Co2NBr (C2)
functional: a test of r2SCAN+rVV10's magnetic order (no splitting calculated)
remark: not an altermagnet, but too close in energy to one to be ranked
mean AM spin splitting at the HSE06 level: 0.000 eV

Ta2VBi (P4/mmm)
functional: r2SCAN+rVV10
net magnetic moment μ: 0.00 μB/atom

Cu3PSe4 (Pmn21)
functional: HSE06
calculated smallest direct band-gap energy Eg,dir: 1.08 eV
calculated electronic band gap Eg with SOC included: 1.03 eV
observed: band gap = 1.4 eV (powder, 295 K, diffuse reflectance), band gap = 1.35 eV (optical band gap)

Hf2MnZn3 (P6_3/mmc)
functional: r2SCAN
E_f: -0.28 eV/atom

GeNaO5Ru (C2/c)
functional: r2SCAN
net magnetic moment μ: 0.00 μB/atom

NiSnTe3 (Pnma)
functional: r2SCAN+rVV10
E_f: -0.18 eV/atom

CFe6Sb2 (P-3m1)
functional: r2SCAN
ρ_calc: 8.30 g/cm^3
energy relative to competing phases: 198 meV atom⁻¹
cohesive energy per atom: 4.32 eV/atom
Fermi-level density of states: 0.57 per eV per atom

Rb2BaTe2O8 (R-3m)
functional: r2SCAN
net magnetic moment μ: 0.00 μB/atom

FeGeHY (P4/nmm)
functional: PBEsol
E_f: -0.67 eV/atom

Rb2Li10Ca7B48F12 (P4/mmm)
functional: r2SCAN+rVV10
compression modulus: 103 GPa

Ir4ThZr3 (Pmm2)
functional: r2SCAN
net magnetic moment μ: 0.00 μB/atom

B2HfMnO6 (R-3)
functional: r2SCAN+U
compression modulus: 149 GPa

Br9Cs3Cu2 (R-3c)
functional: r2SCAN
compression modulus: 11 GPa

Bi6Br6NiO12Sr5 (Amm2)
functional: r2SCAN+rVV10
E_f: -1.99 eV/atom

Ba3O5Ru (P4/mmm), spin-restricted
functional: r2SCAN
atomic volume: 16.5 Å³/atom

Cl4Cu3Te4 (Cmce)
functional: optB86b-vdW
ρ_calc: 4.92 g/cm^3
energy relative to competing phases: 39 meV atom⁻¹

GeN2SSi (P-1)
functional: r2SCAN+rVV10
ρ_calc: 3.59 g/cm^3
energy relative to competing phases: 61 meV atom⁻¹
cohesive energy per atom: 5.05 eV/atom

Au2Sc2SnS4 (Cm)
functional: r2SCAN+rVV10
E_f: -1.29 eV/atom

Ca3O2 (Cmcm)
functional: r2SCAN
atomic volume: 19.8 Å³/atom

Co2HfO6Sn (R3)
functional: r2SCAN+U+rVV10
net magnetic moment μ: 0.00 μB/atom

Ni4SiSr (Pnma)
functional: r2SCAN
remark: the magnetic order is undecided
net magnetic moment μ: 0.15 μB/atom

Y2Ge (I212121)
functional: r2SCAN
atomic volume: 26.2 Å³/atom

O6PbY2Zr (R3)
functional: HSE06
calculated smallest direct band-gap energy Eg,dir: 4.42 eV

F5IrTi (C2/c)
functional: r2SCAN+U
ρ_calc: 5.74 g/cm^3
energy relative to competing phases: 427 meV atom⁻¹